Simulation summary

Crystal, Symmetry, Case, Method, Remark, Result, measured
InGaSTe, Pmn21, "(100) surface, 6.1 Å film", HSE06@PBE, doubtful, theoretical E_gap 0.81 eV, -
beta-Ga2O3(100) slab, C2/m, film thickness 12.1 Å, DFT-PBE, -, surface energy per unit area 0.46 J/m2, -
MgO(100) slab, P4_2/mnm, film thickness 5.6 Å, AM05, -, theoretical E_gap 4.13 eV, bulk MgO (Fm-3m): band gap = 7.77 eV (reflectance)
MoNW, I-4m2, "neutral antisite Mo on the W sublattice, 30-site supercell", DFT-PBEsol, -, density of states within about 0.4 eV of the Fermi energy 0.615 states/eV per atom, -
BLi3N2, P4_2/mnm, "Si atom occupying a B lattice site, 1 in every 4 substituted", DFT-PBEsol, -, net spin magnetic moment per cell 0.989 Bohr magnetons; maximum local spin moment 0.138 Bohr magnetons, -
Mg2SnO4, Pbam, "(010) surface, 4.9 Å film", DFT-PBE, doubtful: it includes the strain energy of another functional's geometry, surface energy per unit area 1.18 J/m2, -
Ga6NP5, P31m, -, DFT-PBEsol, -, D_calc 4.429 g/cm³; avg. NN distance r_NN 2.184 Å; a 6.444 Å; unit cell dimension c 6.122 Å; average distance from N to its 4 nearest neighbors 1.995 Å; average distance from P to its 4 nearest neighbors 2.351 Å, -
1T-SSeSn, -, -, PET-OMat-S+D3(BJ) (machine-learned potential), -, cell volume per atom 24.3 Å^3/atom, -